Simulation summary

Mg5Pt6Ge (Cmmm)
functional: DFT (r2SCAN)
volume: 15.3 Å³ per atom

Y6PtSe2S3 (C2/m)
functional: DFT (r2SCAN)
volume: 22.8 Å³ per atom

CuAuSeS₃ (P2₁/m)
functional: DFT (r2SCAN)
volume: 20.6 Å³ per atom

Ca₂Co₂Ni₁₅ (R3̄m)
functional: DFT (r2SCAN)
volume: 12.4 Å³ per atom

Rb₃K₃SrI₈ (R3̄m)
functional: r2SCAN+rVV10
volume: 48.2 Å³ per atom

Ca₃Ga₂Sn₄ (C2/m)
functional: DFT (r2SCAN)
volume: 27.5 Å³ per atom

ordered Cs₀.₅Rb₀.₁₂₅K₀.₃₇₅I (R3̄m)
functional: r2SCAN+rVV10
volume: 50.1 Å³ per atom

CuGa₂Se₃Cl (Cm)
functional: r2SCAN+rVV10
volume: 23.6 Å³ per atom

K₂Ga₂As₂O₇ (P3̄m1)
functional: DFT (r2SCAN)
volume: 17.3 Å³ per atom

ThCo₃ (R3̄m)
functional: DFT (r2SCAN)
volume: 15.1 Å³ per atom

Sc₂MgZr₄ (Cmmm)
functional: DFT (r2SCAN)
volume: 23.9 Å³ per atom

Au₃Al (Pmmn)
functional: DFT (r2SCAN)
volume: 16.8 Å³ per atom

YMgAg4 (C2/m)
functional: DFT (r2SCAN)
volume: 19.7 Å³ per atom

Ca₃MgGa₃ (Cmcm)
functional: DFT (r2SCAN)
volume: 25.6 Å³ per atom

SrFeF₅ (P2₁/c)
functional: r2SCAN+U
volume: 15.7 Å³ per atom

HfFe₂Al₁₀ (Cmcm)
functional: DFT (r2SCAN)
volume: 14.7 Å³ per atom

CsGaGeO4 (P63)
functional: DFT (r2SCAN)
volume: 17.5 Å³ per atom

YRu (Pm3̄m)
functional: DFT (r2SCAN)
volume: 19.5 Å³ per atom

Sc₄NiRu₂In (R3̄m)
functional: DFT (r2SCAN)
volume: 17.5 Å³ per atom

ordered TlI₀.₆Br₀.₄ (C2/m)
functional: r2SCAN+rVV10
volume: 39.3 Å³ per atom

ZnGa3 (P4/mmm)
functional: DFT (r2SCAN)
volume: 16.9 Å³ per atom

CuPd₃O₆ (Cmmm)
functional: DFT (r2SCAN)
volume: 10.9 Å³ per atom

Na₂Ru₃O₈ (C2/m)
functional: DFT (r2SCAN)
volume: 12.6 Å³ per atom

Sr₂PtAgAl₄ (Amm2)
functional: DFT (r2SCAN)
volume: 23.0 Å³ per atom

Cs₃PuO₄(OH)₂·3H₂O (C2/c)
functional: DFT (r2SCAN)
volume: 13.7 Å³ per atom
experimental value: volume = 13.76 Å³/atom (293 K, diffraction)

Ba₂H₂O (Ibam)
functional: r2SCAN+rVV10
volume: 23.6 Å³ per atom

LuPu2O6 (Immm)
functional: DFT (r2SCAN)
volume: 12.5 Å³ per atom

CoNi₅Cu₂ (I4/mmm)
functional: DFT (r2SCAN)
volume: 10.8 Å³ per atom

Cs8Au3Cl4F (R-3m)
functional: r2SCAN+rVV10
volume: 41.0 Å³ per atom

Sr₃As₁₄ (P2₁/c)
functional: r2SCAN+rVV10
volume: 26.0 Å³ per atom

RbCuZrTeSe₂ (Cmcm)
functional: r2SCAN+rVV10
volume: 27.6 Å³ per atom

Fe₃Rh₄Ir (Pmma)
functional: DFT (r2SCAN)
volume: 13.4 Å³ per atom